Computed values

formula  space group  system  functional  remark  result  observed
monoclinic SnZn3S4  Pm, No. 6  -  rev-vdW-DF2  -  electron effective mass 0.51 mₑ  -
tetragonal Mg2TeS  P-4m2, No. 115  -  PET-OMat-S (machine-learned potential)  -  softest optical mode frequency at q = 0 (negative if unstable) 88.15 cm^-1  -
HfTi2O6  C2  -  PBEsol  -  enthalpy of formation -3.12 eV per atom  -
tetragonal Be12Ta  I4/mmm, No. 139  -  PBE  -  calculated density 4.238 g/cm3; average nearest-neighbor distance ⟨dNN⟩ 2.169 Å; a 7.333 Å; lattice parameter c 4.213 Å; mean distance d_avg of the 20 nearest atoms from the Ta site 2.691 Å  density 4.18 g/cm³ (tetragonal, theoretical density), a = 7.334, c = 4.267 Å (ThMn12 type)
α-AgF2  Pbca  +2% biaxial strain in the (001) plane  r2SCAN+rVV10  -  density of states within about 0.4 eV of the Fermi energy 0.472 states/eV per atom  -
wolframite-type NiWO4  -  ε = +2.4% along [100], all other strain components zero  CHGNet 0.3.0 (machine-learned potential)  -  ΔE vs. the undeformed cell 3.207 meV/atom; applied uniaxial stress (σ > 0 for tension) 3.629 GPa  -
monoclinic SrAl6HfO12  C2, No. 5  -  LDA  -  calculated minimum direct band gap 3.303 eV  -
orthorhombic AgCuAl2  Pmmm, No. 47  -  optB86b-vdW  -  density of states within about 0.2 eV of the Fermi energy 0.250 states/eV per atom; Fermi-surface average of vF 11.13 10⁵ m/s  -
SnPtS2Se2  Pm  +1.2% uniaxial strain along [010]  PBE+D3(BJ)  -  average volume per atom 21.4 Å^3/atom  -
In2Te3  -  two-dimensional structure  PBEsol  -  average nearest-neighbor distance ⟨dNN⟩ 2.904 Å; thickness d from the bottommost to the topmost atom 6.989 Å; a 4.175 Å; mean distance d_avg of the 6 nearest atoms from the In site 2.983 Å  -
InTlSe2  I4/mcm  on the lattice of InScSe2  LDA  -  average nearest-neighbor distance ⟨dNN⟩ 2.849 Å; mean distance d_avg of the 4 nearest atoms from the Tl site 2.713 Å  -
orthorhombic Hf3SiO8  Cmmm, No. 65  ordered Pmmn structure  HSE06  doubtful: it includes the strain energy of another functional's geometry  ΔE vs. Immm order -6.202 meV/atom  -
rhombohedral PbSnP2  R3m, No. 160  biaxially strained by +1.5% in the (0001) plane  PBE+D3(BJ)  -  calculated E_gap 0.40 eV  -
Ga2TeSe  P3m1  at 6 GPa  r2SCAN+D3(BJ)  -  calculated E_gap 0.50 eV  GaTe0.5Se0.5 (alloy, monoclinic, C2/m): band gap 1.8 eV (nanostructure, photoluminescence)
hexagonal TaNbC2  P-6, No. 174  -  PET-OMat-S (machine-learned potential)  -  modulus of rigidity (Hill average) 129.4 GPa; isotropic Young's modulus in the Voigt–Reuss–Hill (VRH) scheme 332.6 GPa; C11 394.3 GPa; C12 193.2 GPa; C13 140.9 GPa; C33 600.9 GPa  -
trigonal Ga6PAs2Sb3  P3m1, No. 156  -  PBEsol  -  C44 31.83 GPa; νH 0.249; Vickers hardness (empirical model) 5.473 GPa; aggregate compressional wave velocity VP 4.518 km s⁻¹; transverse sound velocity vt of the polycrystalline aggregate 2.612 km s⁻¹; θD from the mean sound velocity 294.8 K  -